Formula & Symmetry & Case & expt. & Method & Remark & Result \\
\hline
MnFe5Al6 & Cmmm & - & - & DFT-r2SCAN & - & volume 13.0 Å3/atom \\
Cs2Sr2HfTi2O8F2 & Fmm2 & (100) surface & - & r2SCAN+rVV10 & - & IP 3.17 eV \\
HfRhAs & P63mc & - & - & DFT-r2SCAN & - & volumetric mass density 11.01 g cm⁻³; cohesive energy E$_{c}$ 5.88 eV/atom; DOS at the Fermi level 0.009 per eV per atom \\
SrNd$_{3}$Os$_{4}$Si$_{12}$ & Imm2 & - & - & DFT-r2SCAN & - & volumetric mass density 7.46 g cm⁻³; signed distance to the hull of all other phases (positive above) 43 meV atom⁻¹; DOS at the Fermi level 0.34 per eV per atom \\
PtSi$_{15}$O$_{32}$ & C2/m & - & - & r2SCAN0 & - & theoretical E$_{gap}$ 6.31 eV \\
LaCoSi & P4/nmm & - & - & DFT-r2SCAN & - & formation energy -0.64 eV/atom \\
AuAlTe$_{2}$ & I$\bar{4}$2d & - & - & DFT-r2SCAN & - & volume 30.0 Å3/atom \\
ScPdSn & F$\bar{4}$3m & - & - & DFT-r2SCAN & - & modulus of rigidity (G) 34 GPa; elastic modulus 91 GPa \\
Ag$_{2}$Te$_{2}$O$_{7}$ & Imma & - & - & DFT-r2SCAN & - & volumetric mass density 6.84 g cm⁻³; signed distance to the hull of all other phases (positive above) -1 meV atom⁻¹; cohesive energy E$_{c}$ 3.51 eV/atom \\
Ir2Sn4GeSi & P21 & - & - & DFT-r2SCAN & - & volume 20.7 Å3/atom \\
SiP2O7NH3 & P3 & (11-21) surface & - & r2SCAN+rVV10 & - & E$_{surf}$ 0.97 J/m^2 \\
AgAlSn$_{2}$S$_{4}$ & P2$_{1}$/c & - & - & r2SCAN+rVV10 & - & magnetic moment per atom 0.00 μB/atom \\
Pb$_{7}$Hf$_{3}$O$_{20}$ & Cmmm & - & - & r2SCAN+rVV10 & - & magnetic moment per atom 0.00 μB/atom \\
Ge$_{2}$Sb$_{2}$O$_{9}$(010) & C2/c & - & - & DFT-r2SCAN & - & E$_{surf}$ 1.05 J/m^2 \\
PbHfO$_{4}$(11$\bar{1}$) & P2/c & - & - & DFT-r2SCAN & - & E$_{surf}$ 1.13 J/m^2 \\
CaLaAlSiTe$_{2}$ & R$\bar{3}$m & - & - & r2SCAN+rVV10 & - & magnetic moment per atom 0.00 μB/atom \\
NaAlGe$_{2}$P$_{4}$ & Pc & - & - & DFT-HSE06 & - & theoretical E$_{gap}$ 1.74 eV \\
alpha-pentatantalum trisilicide & I4/mcm & dilute-limit Cu incorporation & - & DFT-r2SCAN & - & solution energy of Cu relative to its pure element -0.65 eV; copper solution energy E$_{sol}$ at saturation -0.59 eV; change in crystal volume on incorporating a single copper impurity -0.1 Å³; change in heat of solution ΔH$_{sol}$ on going from the elemental reference to saturation 0.06 eV \\
Pd$_{4}$Cu$_{5}$Au$_{11}$ & C2/m & - & - & DFT-r2SCAN & - & volume 15.6 Å3/atom \\
AgCu$_{2}$PS$_{4}$ & Pmn2$_{1}$ & - & - & DFT-r2SCAN & - & volume 18.5 Å3/atom \\
Pm$_{4}$O$_{5}$Se & P$\bar{3}$m1 & - & - & the study of doping limits (r2SCAN, against HSE06's band edges) & - & p-type Fermi-level pinning energy above the valence-band maximum -0.24 eV; n-type Fermi-level pinning position below the conduction band edge -0.42 eV \\
Nb3Rh & P4/mmm & - & - & DFT-r2SCAN & - & bulk elastic modulus 201 GPa \\
BaAu$_{5}$ & P6/mmm & compare: mixture & volume 21.23 Å³/atom (diffraction) & RPBE & - & GGA-RPBE atomic volume 23.66 Å3/atom; formation energy computed using the RPBE functional -0.463 eV/atom \\
tau-Ti$_{3}$Co$_{20}$B$_{6}$ & - & - & - & DFT-r2SCAN & - & volumetric mass density 8.04 g cm⁻³; signed distance to the hull of all other phases (positive above) 78 meV atom⁻¹; cohesive energy E$_{c}$ 5.27 eV/atom; DOS at the Fermi level 0.57 per eV per atom \\
SiBrCl(310) & Cmcm & - & - & r2SCAN+rVV10 & - & E$_{surf}$ 0.07 J/m^2 \\
Ba$_{18}$BiV$_{11}$O$_{48}$ & Cm & - & - & DFT-r2SCAN & - & formation energy -3.04 eV/atom \\
Ca$_{4}$TiN$_{4}$ & Cmcm & - & - & DFT-r2SCAN & - & formation energy -1.11 eV/atom \\
Tl4Y7UCl28 & P1 & - & - & r2SCAN+rVV10 & the magnetic order is undecided & highest magnetic moment on any atom 2.66 μ_B; magnetization 0.03 T; FM stabilisation energy against the most favourable competing order 0.0 meV per magnetic atom \\
BaMgTe$_{2}$ & Pnma & - & - & r2SCAN+rVV10 & - & modulus of rigidity (G) 16 GPa; elastic modulus 41 GPa \\
TaMo$_{5}$Te$_{8}$(10$\bar{1}$1) & P3$_{1}$ & slab: large & - & RPBE & - & energy of carbon adsorption with the revised Perdew–Burke–Ernzerhof (RPBE) functional 1.10 eV; energy of oxygen adsorption with the revised Perdew–Burke–Ernzerhof (RPBE) functional -0.76 eV; ΔE_C* − ΔE_O* (RPBE) 1.86 eV \\
LiBiO3 & Pccn & - & - & r2SCAN+rVV10 & - & volume 11.6 Å3/atom \\
ordered K$_{0.5}$Na$_{0.5}$TlTe$_{2}$ & P4/mcc & - & - & r2SCAN+rVV10 & - & theoretical E$_{gap}$ 0.00 eV \\